According to DFT (PBEsol), FeCoPt6 in Fm-3m has a volume per atom of 14 Å³/atom. When TiCu2Al (Fm-3m) is measured, the volume is 13.66 Å³/atom (diffraction). At the EAM (force field) level, L21 TiCu2Al shows a volume per atom of 15 Å³/atom. At the DFT (PBEsol) level, K2CuIrH6 (potassium copper iridium hydride) in P-3m1, no. 164 shows a volume per atom of 14 Å³/atom. At the DFT (PBEsol) level, intermetallic La4RuIr in Cmmm, no. 65 shows a volume per atom of 32 Å³/atom. According to DFT (r2SCAN), Ca4MgTe5 in Immm has a volume per atom of 31 Å³/atom. According to DFT (PBEsol), intermetallic Co2CuAl4 in I4/mmm, no. 139 has a volume per atom of 13 Å³/atom. According to DFT (PBEsol), La4CoSb2 (lanthanum cobalt antimonide) in Cmmm, no. 65 has a volume per atom of 28 Å³/atom. According to MACE-MPA-0 (machine-learned potential), Pd5Se2 (palladium selenide) in C2/c, no. 15 has a volume per atom of 17 Å³/atom. At the DFT (PBEsol) level, ordered Sr0.5Ca0.5AuGa in C2/m, no. 12 shows a volume per atom of 22 Å³/atom. According to PET-MAD-S 1.6 (machine-learned potential), ScTi2Zn6 in P6/mmm has a volume per atom of 16 Å³/atom. Experimentally, CoSn2 (I4/mcm) has a volume of 18.42 Å³/atom (diffraction). According to DFT (r2SCAN), cobalt distannide (CoSn2) in I4/mcm, no. 140 has a volume per atom of 18 Å³/atom. At the DFT (r2SCAN) level, Cs2KI3 in P-3m1 shows a volume per atom of 54 Å³/atom. At the DFT (r2SCAN) level, Ta3NbZn4 in I4mm shows a volume per atom of 17 Å³/atom. At the DFT (r2SCAN) level, TiZnBi in I4/mmm shows a volume per atom of 20 Å³/atom. At the PET-OMAD-S (machine-learned potential) level, ordered Mg0.25Zn0.25Hg0.5Te in Fmm2, no. 42 shows a volume per atom of 33 Å³/atom. According to DFT (r2SCAN), intermetallic LaAuCu2 in R3m, no. 160 has a volume per atom of 20 Å³/atom. According to r2SCAN+rVV10, PtTeSeS3 in P-1 has a volume per atom of 23 Å³/atom. At the PET-OMat-S (machine-learned potential) level, Mn8N (manganese nitride) in Fm-3m, no. 225 shows a volume per atom of 11 Å³/atom. At the PET-OMat-S (machine-learned potential) level, intermetallic Nb2CrFe3 in R-3m, no. 166 shows a volume per atom of 13 Å³/atom. At the SevenNet-l3i5 (machine-learned potential) level, BaSrPtGe (barium strontium platinum germanide) in R3m, no. 160 shows a volume per atom of 37 Å³/atom. At the EAM (force field) level, intermetallic Au4Ag5 in I4/mmm, no. 139 shows a volume per atom of 17 Å³/atom. At the DFT (PBEsol) level, intermetallic Nb4Mo3Fe in Pmmm, no. 47 shows a volume per atom of 16 Å³/atom. According to DFT (r2SCAN), Hg2SiGeO6 in R-3 has a volume per atom of 10 Å³/atom. According to MACE-MPA-0 (machine-learned potential), intermetallic Ta2NbW2Mo in I4mm, no. 107 has a volume per atom of 17 Å³/atom. At the DFT (r2SCAN) level, Ca3IrAl3Si2 (calcium iridium aluminum silicide) in P-62m, no. 189 shows a volume per atom of 20 Å³/atom. At the DFT (r2SCAN) level, intermetallic FeRhNi2 in I4/mmm, no. 139 shows a volume per atom of 12 Å³/atom. According to WC, BaSrNiF6 (barium strontium nickel fluoride) in P3m1, no. 156 has a volume per atom of 13 Å³/atom. At the EAM (force field) level, Pd5Ag3 in Amm2 shows a volume per atom of 15 Å³/atom. According to DFT (PBEsol), ordered Cd0.8Hg0.2S0.6Te0.4 in Cm, no. 8 has a volume per atom of 28 Å³/atom. According to DFT (r2SCAN), intermetallic TaNbVW in F-43m, no. 216 has a volume per atom of 16 Å³/atom. At the EAM (force field) level, intermetallic Ta3CuPd in Fmm2, no. 42 shows a volume per atom of 17 Å³/atom. According to EAM (force field), intermetallic Ti4Co2Al5 in P2/m, no. 10 (remark: doubtful: it relaxed to a cell whose proportions differ from the given one's by over 8%) has a volume per atom of 17 Å³/atom.